An Au-on-Sn substitution (site 2 of 3) in Sn5MgTe6 (C2/m) (1/15 substitution) was studied in PET-MAD-S 1.6 (machine-learned potential), where its ΔE_sub equals 0.9 eV.

In experiments on CdTe (P63mc), the band gap is 1.47 eV (film, UV-Vis absorption). Within PBE0@PBE, the (10-10) surface of wurtzite CdTe (P63mc) (11.9 Å film) is found to have a calculated bandgap of 2.6 eV.

Within PBEsol+D3, a Zn-on-Ga substitution (next to 1 In and 3 Se) in Ga2In4TeSe5 (P3m1) (1/6 substitution) (remark: doubtful) is found to have a net magnetic moment of the simulation cell (spin only) of 0.241 μ_B and a largest single-site spin moment (m_max) of 0.017 μ_B.

Al2Cu3Ag2 (R3m) was studied in vdW-DF3-opt2, where its density of states within about 0.4 eV of the Fermi energy equals 0.314 states/eV per atom.

In experiments on RuSi0.5Ge0.5 (alloy, P213), the band gap is 0.2 eV (electrical transport). Ru2GeSi (Fm-3m) was studied in HSE06, where its calculated bandgap equals 0.0 eV.

A N-on-C substitution in AuTi3C (Cmcm) (1/6 substitution) was studied in MACE-MPA-0 (machine-learned potential), where its ΔE_sub equals -1.9 eV.

Within rVV10, Sn2NbTe4Se2 (C2/m) is found to have a formation energy from the elements of -0.2 eV per atom.

Within PBEsol, Sc4GaC2Bi (P-6m2) is found to have a formation energy from the elements of -0.7 eV per atom.

Within r²SCAN+SOC, NbTa2TiC4 (P4mm) is found to have a density of states within about 0.4 eV of the Fermi energy of 0.307 states/eV per atom.

Within r2SCAN, a neutral Ru-on-Ag antisite in Nb2MoRu4Ag (P4/mmm) (32-atom cell) (remark: doubtful: a label or description may not fit the structure that was computed) is found to have an average outward displacement of the defect's nearest neighbors of -0.019 Å.

A neutral Ga vacancy (site 4 of 5) in InGa5P2As4 (Cm) (36-atom cell, from the pure elements) was studied in r²SCAN+D3(BJ) (remark: doubtful: it includes the strain energy of another functional's geometry), where its energy of formation equals 3.9 eV.

Eu substituting for Sr in SrCaAu2Sn2 (P-3m1) (1 in 6) was studied in HSE06, where its ΔE_sub equals 0.0 eV.

Within HSE06, an Al-on-B substitution in Co3FeYB (P6/mmm) (1/6 substitution) is found to have a density of states within about 0.4 eV of the Fermi energy of 0.289 states/eV per atom, a spin polarisation in the vicinity of the Fermi level of -18.97 %, a net magnetic moment of the simulation cell (spin only) of 38.8 μ_B and a largest single-site spin moment (m_max) of 3.096 μ_B.

Within PBEsol, neutral interstitial Ar in CrHgF6 (R-3) (32-atom supercell) is found to have a density of states within about 0.4 eV of the Fermi energy of 0.476 states/eV per atom, a spin polarisation in the vicinity of the Fermi level of 100 %, a net magnetic moment of the simulation cell (spin only) of 8 μ_B and a largest single-site spin moment (m_max) of 1.734 μ_B.

The neutral Ga vacancy in GaTiF6 (R-3) (32-atom cell, chemical potentials of the pure elements) was studied in PET-OMat-S (machine-learned potential), where its energy of formation equals 0.3 eV.

NiAsO4 (I41md) was studied in PBEsol (remark: doubtful: the cell is unstable against strain in DFT), where its second-order elastic constant C11 equals 366.2 GPa, its second-order elastic constant C12 equals -7.88 GPa, its second-order elastic constant C13 equals 171.7 GPa, its second-order elastic constant C33 equals 494.8 GPa and its second-order elastic constant C44 equals 119.7 GPa.

A neutral Cd interstitial in ZnCdMg2Se4 (Cm) (32-atom supercell) was studied in HSE06, where its displacement d_max of the most displaced host atom equals 0.282 Å.

Within HSE06, HfO2(001) (Pbcn) (10.4 Å thick film) is found to have an IP of 7.6 eV.

Within PBEsol, the (010) surface of Ca2GeS4 (Fddd) (12.1 Å film) is found to have an IP of 6.1 eV.

A Cd-on-Ta substitution in cubic Laves phase Cr2Ta (1/8 substitution) was studied in r2SCAN, where its ΔE_sub equals 1.8 eV.

SnMoTi(110) (I4/mmm) (6.7 Å thick film) was studied in HSE06 (remark: doubtful: it includes the strain energy of another functional's geometry), where its surface energy γ equals 1.8 J/m^2.

CuZr4N2 (P21/m) was studied in PBEsol, where its density of states within about 0.4 eV of the Fermi energy equals 0.515 states/eV per atom.

AgCuZn2 (Imma) was studied in HSE06 (remark: doubtful: the cell and its end members may not have kept one structure), where its ΔE_mix vs. Fd-3m ZnAg and Fd-3m ZnCu equals 23.62 meV atom⁻¹.

Within r2SCAN, a neutral Sn antisite on the Ti site in SnCuTi2 (P4/mmm) (32-atom cell, chemical potentials of the pure elements) is found to have an energy of formation of 1.0 eV.

Within PBEsol, Sb substituting for As (site 3 of 5) in In4Ga2PAs5 (Pmm2) (1 in 10) is found to have a ΔE_sub of 0.5 eV.

A Bi-on-Rh substitution in RhMgF6 (R-3) (1/4 substitution) was studied in PBEsol (remark: doubtful: the moment doesn't fit the electron count, so bands are partly filled on this k-mesh), where its density of states within about 0.4 eV of the Fermi energy equals 0.532 states/eV per atom, its spin polarisation in the vicinity of the Fermi level equals -54.41 %, its net magnetic moment of the simulation cell (spin only) equals 3.885 μ_B and its largest single-site spin moment (m_max) equals 0.625 μ_B.

Sc5CoAg4 (P4/mmm) was studied in PBEsol, where its formation energy from the elements equals -0.3 eV per atom.

Within PET-OMAD-S (machine-learned potential), the (110) surface of AgCu4 (I4/mmm) (7.5 Å film) is found to have a surface energy γ of 1.6 J/m^2.

Within r2SCAN, AlGaTa4C2(11-20) (P-6m2) (7.7 Å thick film) is found to have an average nearest-neighbor distance ⟨dNN⟩ of 2.276 Å, a film thickness t from the outermost nuclear positions of 6.186 Å and a smallest interatomic separation of 2.062 Å.

The neutral P vacancy (site 4 of 7) in Al6BP7 (R3m) (56-atom supercell) was studied in r2SCAN, where its average outward displacement of the defect's nearest neighbors equals -0.199 Å and its displacement d_max of the most displaced host atom equals 0.384 Å.

Within PBEsol, GaPd2Sr2(100) (C2/c) (9.8 Å thick film) is found to have a surface energy γ of 0.8 J/m^2.

Within PBEsol, Ag3Na9Sb4O16 (P2) is found to have an orientationally averaged effective hole mass (harmonic average) of 2.236 m₀.